{"compound": "HfO₄Ti (001)", "space_group": "P2/c, monoclinic", "system": "7.7 Å slab", "method": "revPBE", "ionization potential [eV]": 5.9}
{"compound": "Br₃Cl₃Cs₂Ge₂", "space_group": "Cm, monoclinic", "system": "neutral Br-on-Cl antisite defect (1-fold site), 30-atom cell, chemical potentials of the pure elements", "method": "SCAN", "remark": "doubtful: it includes the strain energy of another functional's geometry", "defect formation energy [eV]": 0.4}
{"compound": "Ir", "system": "neutral vacancy, 36-atom cell, chemical potentials of the pure elements", "method": "MEAM (force field)", "defect formation energy [eV]": 3.5, "experiment": "Ir (Fm-3m): vacancy formation energy 1.97 eV"}
{"compound": "V2CoNiSi8", "space_group": "C2/m", "method": "PBEsol", "density of states within about 0.4 eV of the Fermi level [states/eV per atom]": 0.465}
{"compound": "Cd₂ClP", "space_group": "R3m, rhombohedral", "system": "Se-for-Cl substitution, +2.4% biaxial strain in the (0001) plane (indexed on the ordered cell), 1 in 7", "method": "PBEsol", "lattice constant a [Å]": 4.392, "mean distance from the doped site to its 4 nearest neighbours [Å]": 2.665}
{"compound": "AlF₆K₂Na", "space_group": "Fm-3m, cubic", "system": "Ca-for-Na substitution, substituted fraction x = 1/4", "method": "PBE", "substitution energy [eV]": 1.2}
{"compound": "CGeSi₂ (100)", "space_group": "Pmn2₁, orthorhombic", "system": "8.2 Å slab", "method": "PBEsol", "calculated band gap [eV]": 0.2}
{"compound": "pyrochlore Hf₂O₇Y₂", "system": "Bi-for-Hf substitution, substituted fraction x = 1/8", "method": "PBEsol", "net spin moment of the cell [μB]": 1, "largest spin moment on one atom [μB]": 0.176}
{"compound": "O₆SnSr₂Zr", "space_group": "P4/mmm, tetragonal", "method": "MACE-MPA-0 (machine-learned potential)", "volume [Å³ per atom]": 14}
{"compound": "CdMo₂O₈Zn", "space_group": "P2, monoclinic", "method": "LDA", "energy of formation [eV per atom]": -2.2}
{"compound": "GaS", "space_group": "R-3m, rhombohedral", "system": "2D slab, 1 ML", "method": "PBE+D3(BJ)", "energy of formation [eV per atom]": -0.7}
{"compound": "Ta3Nb", "space_group": "Cmmm", "system": "(010) surface, 9.4 Å film", "method": "PBEsol", "work function [eV]": 4.8}
{"compound": "B2 ClK", "method": "r2SCAN+D4", "remark": "doubtful: it includes the strain energy of another functional's geometry", "energy of formation [eV per atom]": -2.2, "experiment": "ClK (Fm-3m): formation enthalpy -436.5 kJ/mol (298 K)"}
{"compound": "GeNi₂Si", "system": "slab model of the (100) surface, roughly 9 Å in thickness, outermost Ge sites occupied by Sn", "method": "LDA", "density of states within about 0.2 eV of the Fermi level [states/eV per atom]": 0.346}
{"compound": "B2 AlCo", "system": "Ir-for-Co substitution, substituted fraction x = 1/16", "method": "PBE", "lattice constant a [Å]": 2.865, "mean distance from the doped site to its 8 nearest neighbours [Å]": 2.530, "change in volume per atom [%]": 1.418}
{"compound": "Cu₃Ni₂ (110)", "space_group": "I4/mmm, tetragonal", "system": "7.0 Å slab", "method": "r2SCAN", "remark": "doubtful", "density of states within about 0.2 eV of the Fermi level [states/eV per atom]": 0.872}
{"compound": "NiB", "space_group": "Cmcm", "system": "(001) surface, 7.5 Å film", "method": "r2SCAN+rVV10", "density of states within about 0.2 eV of the Fermi level [states/eV per atom]": 0.338}
{"compound": "MgO₂Zn", "space_group": "P4/mmm, tetragonal", "system": "neutral Mg-on-Zn antisite defect, biaxial ε_∥ = -0.75% on (001), 32 atoms/cell", "method": "HSEsol", "calculated widest gap near the Fermi level [eV]": 3.658, "calculated gap between filled and empty levels [eV]": 3.658, "experiment": "MgO2Zn (alloy, P63mc): band gap 4.5 eV (film)"}
{"compound": "Ge3SSeTe", "system": "Ga substituting for Ge (next to 3 Se) in a sheet, 1 in 12", "method": "r2SCAN", "remark": "doubtful", "work function [eV]": 5.8}
{"compound": "InN₃Sc₂ (001)", "space_group": "Immm, orthorhombic", "system": "9.6 Å slab", "method": "PBEsol", "ionization potential [eV]": 3.8}
{"compound": "PtPdGeSi", "space_group": "Pmn21", "system": "(100) surface, 3.6 Å film", "method": "PBE", "mean distance to the nearest neighbour [Å]": 2.438, "distance between the film's outermost nuclei [Å]": 2.904, "shortest distance between two atoms [Å]": 2.394}
{"compound": "beta-AuSe (010)", "space_group": "C2/m, monoclinic", "system": "3.7 Å slab", "method": "PBE", "density of states within about 0.2 eV of the Fermi level [states/eV per atom]": 0.227}
{"compound": "Hf2SiGe3N8", "space_group": "Cm", "method": "PBEsol", "mean electron mass [electron masses]": 0.19}
{"compound": "Hf₂O₈TiV", "space_group": "Cm, monoclinic", "method": "PBE", "remark": "doubtful", "hole mass (harmonic mean over directions) [m_e]": 6.714}